compound  space group  case  method  remark  result  observed
MnVAs2Br2  No. 6  -  GGA-PBEsol  -  lattice parameter a 5.761 angstrom; b 3.450 angstrom; cell length c 6.079 angstrom; calculated density 5.712 g/cm^3; ⟨dNN⟩ 2.439 angstrom; lattice parameter β (conventional cell) 90.39 °  -
Ca2ZrSnO6  No. 123  -  rigid-ion Morse (force field)  without LO-TO splitting  highest Γ-point phonon frequency 979 cm-1  -
Mo2C  Pbcn  +0.5% biaxial strain in the (001) plane  MACE-MPA-0 (machine-learned potential)  -  cell volume per atom 12.5 Å3/atom  -
In4C2Ge  R3m  at 3 GPa  GGA-PBE  -  cell volume per atom 20.1 Å3/atom  -
bridgmanite (MgSiO3)  Pnma  -  mBJ  -  computed E_gap 7.71 eV  MgSiO3 (enstatite, Pbca): band gap 8.8 eV (300 K, normal-incidence specular reflectance)
InAlAsP  No. 31  -  GGA-PBEsol  -  cell volume per atom 24.1 Å3/atom  -
B20 RuSi  -  -  HSE06@PBE  -  computed E_gap 0.49 eV  band gap 0.31 eV (activated resistivity)
Ca3FeN3  No. 176  +0.5% biaxial strain in the (0001) plane  SevenNet-0 (machine-learned potential)  -  strain energy Es 0.326 meV per atom; average in-plane stress (tensile positive) 0.613 GPa  -